Simulation summary

We ran r²SCAN on ScNiAl2 (Cmcm) and found that its volume is 16 Å³ per atom. We ran PET-MAD-S 1.6 (machine-learned potential) on Hf2ZrTi3N6 (C2/m) (-0.8% uniaxial strain along [100]) and found that its volume is 11 Å³ per atom. We ran PET-MAD-S 1.6 (machine-learned potential) on Nb3RuCN2 (Imm2) and found that its volume is 12 Å³ per atom. We ran GGA-PBEsol on ScNb4Cu (P4/mmm) and found that its volume is 17 Å³ per atom. When AuSe (C2/m) is calculated with rVV10, the volume is 24 Å³ per atom. As measured, AuSe (C2/m) has a volume of 23.02 Å³/atom (diffraction). We ran GFN1-xTB (tight binding) on Ga3AlP2As2 (Cm) and found that its volume is 23 Å³ per atom. When Ba3SrCu4Sb4 (C2/m) is calculated with SevenNet-l3i5 (machine-learned potential), the volume is 29 Å³ per atom. We ran PET-OMat-S (machine-learned potential) on FeAg2Cu (P4/mmm) and found that its volume is 15 Å³ per atom. When SrCo2B2N (I4/mmm) (under 5 GPa) is calculated with HSE, the volume is 11 Å³ per atom. We ran r²SCAN on CuGa3Sb2Se2 (P-4m2) and found that its volume is 25 Å³ per atom. When Pd4Al3 (Immm) is calculated with HISS, the volume is 15 Å³ per atom. We ran HSE on β-TeO3 ((0001) plane strained biaxially by -3%) and found that its volume is 11 Å³ per atom. In experiments on unstrained TeO3 (R-3c), the volume is 11.35 Å³/atom (diffraction). When anticotunnite Na2S is calculated with HSE, the volume is 21 Å³ per atom. In the lab, Na2S (Fm-3m) shows a volume of 23.39 Å³/atom (diffraction). We ran r2SCAN+SOC on Hf3TaC4 (I4/mmm) and found that its volume is 12 Å³ per atom. We ran HSE on Ni4AgAl5 (P4/mmm) and found that its volume is 13 Å³ per atom. When BaMgZn2Ge2 (C2/m) is calculated with PET-OMat-S (machine-learned potential), the volume is 22 Å³ per atom.